Computed values

CuAgC4N6 (space group Amm2) (2 + 2 superlattice) was studied in HSE06+D3, where its computed E_gap equals 4.02 eV.

ordered MgAgAs0.5P0.5 (space group P4/nmm) (2 + 2 superlattice) was studied in HSE06, where its computed E_gap equals 0.00 eV.

Zr2PtCo3Si4 (space group P-4m2) was studied in HSE06, where its computed E_gap equals 0.00 eV.

Within HSE06, MgZrNi4 (space group F-43m) is found to have a computed E_gap of 0.00 eV.

PtAg3 (space group Pm-3m) was studied in HSE06, where its computed E_gap equals 0.00 eV.

2H-ZnS was studied in PBEsol, where its computed E_gap equals 2.15 eV. In the lab, it shows a band gap of 3.91 eV (2H, 2 K, gap at Gamma).

ordered Zn0.5Cd0.5S0.5Se0.25Te0.25 (space group P-4) (2 + 2 superlattice) was studied in HSE06, where its computed E_gap equals 2.03 eV.

chalcopyrite CuBSe2 (space group I-42d) was studied in GW (G0W0 from r2SCAN), where its computed E_gap equals 2.10 eV.

A sheet of SiS2 (two layers, turned 180°, S over a deeper S) was studied in r2SCAN+D3(BJ), where its computed E_gap equals 1.71 eV.

Within HSE06, tetragonal FeSi2 is found to have a computed E_gap of 0.00 eV. In the lab, FeSi2 (orthorhombic β, Cmce) shows a band gap of 0.85 eV (298 K, direct).

Within revTPSS, Zr6CdIn (space group Pm-3) (1 + 1 superlattice) is found to have a computed E_gap of 0.00 eV.

Within HSE06, RbF (space group Cmcm) is found to have a computed E_gap of 8.04 eV. In experiments on RbF (phase not stated), the band gap is 10.3 eV (single crystal, direct).

Within PBEsol, Mo2C (space group P-3m1) is found to have a computed E_gap of 0.00 eV. Measurements on MoC0.5 (alloy, β, hexagonal, P63/mmc) find a band gap of 0 eV (a metal, no gap).

In2SeSH2 (space group Pm) (2 + 2 superlattice) was studied in r2SCAN+D3(BJ), where its computed E_gap equals 2.00 eV.

Within HSE06, Pt2Al (space group I4/mmm) is found to have a computed E_gap of 0.00 eV.

Within HSE06, CsHTe (space group P21/m) is found to have a computed E_gap of 3.39 eV.

B2AsP (space group P-4m2) (3 + 3 superlattice) was studied in HSE06, where its computed E_gap equals 1.51 eV.

Within LDA, cubic antiperovskite Ca3GeO (space group Pm-3m) is found to have a computed E_gap of 0.00 eV. As measured, Ca3GeO (Imma) has an optical gap of 0.8 eV (from a Tauc plot for a direct gap, at room temperature, by diffuse reflectance, on a pressed powder).

B1 YN was studied in evGW@r2SCAN, where its computed E_gap equals 0.91 eV. Experimentally, it has a band gap of 1.5 eV.

Within PBEsol, ordered AgCdIn0.5Ga0.5 (space group Pm) is found to have a computed E_gap of 0.00 eV.

ordered Zr2Si0.5Ge0.5 (space group P4/nbm) (1 + 1 superlattice) was studied in MN15-L, where its computed E_gap equals 0.00 eV.

Within r2SCAN0, ordered CsSn0.5Ge0.5ClBr2 (space group Cm) (2 + 2 superlattice) (remark: doubtful: the result may owe much to the strain of another method's geometry) is found to have a computed E_gap of 2.25 eV.

Within r²SCAN, CaYSe2 (space group P4/mmm) is found to have a computed E_gap of 0.00 eV.

Within rev-vdW-DF2, ZrTaSTe3 (space group P3m1) is found to have a computed E_gap of 0.00 eV.